When CuGaTeSe [I212121] is calculated with r²SCAN, the ion-clamped dielectric constant (r²SCAN) is 10.75. When LaPS [Pnma, #62] is calculated with r²SCAN, the ion-clamped dielectric constant (r²SCAN) is 9.27. When RbYTe2 [P63/mmc] is calculated with r²SCAN, the ion-clamped dielectric constant (r²SCAN) is 5.80. When ordered GaSb0.5P0.5 [I-42d, #122] is calculated with r²SCAN, the ion-clamped dielectric constant (r²SCAN) is 12.23. We ran r²SCAN on K2MgF4 [I4/mmm, #139] and found that its ion-clamped dielectric constant (r²SCAN) is 1.96. We ran r²SCAN on SrAs2O6 [P-31m, #162] and found that its ion-clamped dielectric constant (r²SCAN) is 3.26. When orthorhombic ZnGeN2 is calculated with r²SCAN, the ion-clamped dielectric constant (r²SCAN) is 5.50. We ran r²SCAN on Cu3VO4 [I-42m, #121] and found that its ion-clamped dielectric constant (r²SCAN) is 10.05. When BiMg2O2(AsO4) [Cmcm] is calculated with r²SCAN, the ion-clamped dielectric constant (r²SCAN) is 3.44. We ran r²SCAN on BaNb4O11 [P6322, #182] and found that its ion-clamped dielectric constant (r²SCAN) is 5.72. Experimentally, GeS (Pnma) has an electronic permittivity of 14.8 (along c). We ran r²SCAN on orthorhombic GeS [Pnma, #62] and found that its ion-clamped dielectric constant (r²SCAN) is 10.62. We ran r²SCAN on InB3O6 [P63mc] and found that its ion-clamped dielectric constant (r²SCAN) is 2.47.